DFT results

Calculations on scheelite LaNbO4 with PBE0@PBE yield a calculated direct band gap of 7.014 eV. In experiments on LaNbO4 (C2/c), the optical gap is 4.35 eV (from a fit that allows for excitons, at an unstated temperature, by diffuse reflectance, on a powder).
Calculations on Ti_Sc in IMgScSe2 [I-4m2, tetragonal] (sublattice concentration 1/5) with HSEsol (remark: doubtful) yield a calculated largest E_g near the Fermi energy of 2.037 eV.
Calculations on neutral Au_In in Ag9AuIn2 [P4/mmm, tetragonal] (pure-element reservoirs, 24-atom supercell) with PBEsol yield an energy of formation of 0.04 eV.
With HSE06, we obtain for BN [Fmm2, orthorhombic] a calculated band-gap energy of 4.71 eV. In experiments on BN (phase not stated), the band gap is 6.0 eV.
With r²SCAN, we obtain for a (100)-oriented surface of BiNaS2 [Fdd2, orthorhombic] (thickness t = 9.9 Å) an ionization potential of 4.88 eV.
Calculations on the (001) surface of NbPdSi [Pnma] (11.1 Å film) with PET-OMAD-S (machine-learned potential) yield a surface energy σ of 2.34 J/m².
With HSE06@PBE, we obtain for a (010)-oriented surface of CdHg2Te5Zn2 [Cm, monoclinic] (thickness t = 4.4 Å) an ionization potential of 5.55 eV.
With r²SCAN, we obtain for the (0001) surface of trigonal Te [P3221] (17.9 Å film) a surface energy σ of 0.47 J/m².
Calculations on a (100)-oriented surface of MoW2 [C2/m, monoclinic] (thickness t = 9.5 Å) with PBE yield a surface energy σ of 3.63 J/m².
With PBE, we obtain for a (010)-oriented surface of orthorhombic Cu2GeSe3 (thickness t = 17.8 Å) a surface energy σ of 0.23 J/m².
Calculations on a sheet of GeCrTe3 [R-3] (1 layer) with HSE06 yield a conduction band minimum below the vacuum level of 4.17 eV.
With PBE, we obtain for neutral Va_In in AsIn (In-rich case, periodic cell with 32 atoms) an energy of formation of 3.40 eV.